| compound | space group | case | measured | theory | remark | result |
|---|---|---|---|---|---|---|
| BiAlCo2 | #4 | - | - | GGA-PBE | - | a-axis length 4.902 angstrom; lattice constant b 4.964 angstrom; c-axis length 4.987 angstrom; ρ 9.684 g/cm³; average nearest-neighbor distance ⟨d_NN⟩ 2.482 angstrom; β (conventional cell) 90.85 ° |
| NiPdSi | #8 | substitutional As impurity at the Si site (As_Si) (next to 4 Ni and 5 Pd), substitution level 1/9 | - | GGA-PBEsol | - | electronic DOS in a window of about ±0.4 eV centered on the Fermi energy 0.226 states/eV per atom |
| Sb2Se2Te | #160 | - | - | SevenNet-0+D3(BJ) (machine-learned potential) | - | E_form -0.27 eV/atom |
| W2MoS5Se | - | neutral W vacancy (next to 5 S and 1 Se) in a sheet, 27-atom cell | - | r²SCAN | doubtful | electron affinity χ 5.58 eV |
| TiO2-II | #60 | (010) slab, 5.6 Å thick film | TiO2 (phase not stated): electron affinity 4 eV | r²SCAN | - | electron affinity χ 4.58 eV |
| MoS2 | - | 2D slab | - | GGA-PBE | - | E_vac − E_VBM 5.93 eV |
| ordered Cs0.5K0.5BiO3 | #225 | - | - | PBE+D3(BJ) | - | B_0 77 GPa |
| SnSi2Ge3 | #8 | - | - | GGA-PBE | doubtful: it includes the strain energy of another functional's geometry | E_form 0.09 eV/atom |
| InAl2SbAs2 | Imm2 | (100) surface, 8.4 Å film | - | GGA-PBEsol | - | electron affinity χ 4.17 eV |
| TiSnBa2O6 | #225 | - | - | rigid-ion Morse (force field) | - | V/N 13.4 Å³/atom |
| ZnMg2O3 | #12 | (001) slab, 5.7 Å thick film | - | vdW-DF-C09 | - | E_vac − E_VBM 5.70 eV |
| ordered Sc0.75Al0.25N | #166 | (11-20) slab, 4.7 Å thick film | - | rev-vdW-DF2 | doubtful: it includes the strain energy of another functional's geometry | surface energy γ 3.20 J m⁻² |
| Si2CO2 | I-4m2 | sheet, 1 layer | - | revPBE+D3(BJ) | - | cleavage energy E_cl 0.51 J m⁻² |
| Ga3PBi2 | #44 | (100) slab, 6.4 Å thick film | - | GGA-PBEsol | - | vacuum work function 4.55 eV |
| NiTeSe | #156 | substitutional Cl impurity at the Te site (Cl_Te), substitution level 1/9 | - | GGA-PBEsol | - | a-axis length 3.677 angstrom; c-axis length 4.914 angstrom; avg. dopant–NN distance (3 neighbors) 2.400 angstrom; relative variation of the volume per atom -0.729 % |
| Nb2Sc2BC | #8 | substitutional P impurity at the C site (P_C) (next to 4 Nb and 2 Sc), substitution level 1/4 | - | PET-OMat-S (machine-learned potential) | - | substitution energy -0.66 eV |
| Sr2F3Cl | #160 | (11-20) slab, 4.2 Å thick film | - | PBE+D3(BJ) | - | electron affinity χ 1.65 eV |
| Al2InN3 | #186 | neutral Al vacancy (V_Al) (site 1 of 2), 36-atom simulation cell | - | GGA-PBEsol | doubtful: the moment doesn't fit the electron count, so bands are partly filled on this k-mesh | calculated maximum bandgap in the neighbourhood of the Fermi energy 0.858 eV; calculated energy gap between occupied and unoccupied states 0.000 eV |
| alpha-Hf | - | (10-10) slab, 5.5 Å thick film | Hf (P63/mmc): work function 3.53 eV (thermal work function, thermionic) | GGA-PBE | - | vacuum work function 3.98 eV |
| Ti8C2SeS | C222 | - | - | DFT-LDA | - | E_form -0.58 eV/atom |
| B2 NiAl | Pm-3m | - | volume 11.96 Å³/atom (diffraction) | GGA-PBE | - | V/N 12.1 Å³/atom |
| alpha-Gd | - | (0001) slab, 8.5 Å thick film | - | GGA-PBEsol | - | average nearest-neighbor distance ⟨d_NN⟩ 3.448 angstrom; slab thickness d between the centres of the outermost atoms 5.535 angstrom; minimum nearest-neighbour distance 3.448 angstrom |
| W | - | (110) surface slab, ~9 Å thick | - | DFT-LDA | - | vacuum work function 5.07 eV |
| SnGeSi | #46 | - | - | r²SCAN | - | electronic DOS in a window of about ±0.2 eV centered on the Fermi energy 0.051 states/eV per atom |